{"formula": "ZnTe, doped with 10^16.75 cm⁻³ As, grown at 750 °C with anion share 0.35", "xc": "HSE (33% exact exchange) with PBEsol spin-orbit shift", "acceptor energy level [eV]": 0.0481}
{"formula": "niggliite (PtSn)", "experimental value": "formation enthalpy = -117.2 kJ/mol (298 K, direct calorimetry)", "xc": "r²SCAN", "formation enthalpy [eV/atom]": -0.61}
{"formula": "BaPd2", "sg": "P6/mmm, hexagonal", "case": "non-spin-polarized", "xc": "r²SCAN+rVV10", "atomic volume [A^3/atom]": 25.4}
{"formula": "Cs2KBiCl6", "sg": "P21/c, monoclinic", "xc": "DD-RSH-CAM with spin-orbit coupling", "theoretical excess of the smallest direct bandgap over the fundamental bandgap at the DD-RSH-CAM level [eV]": 0.02}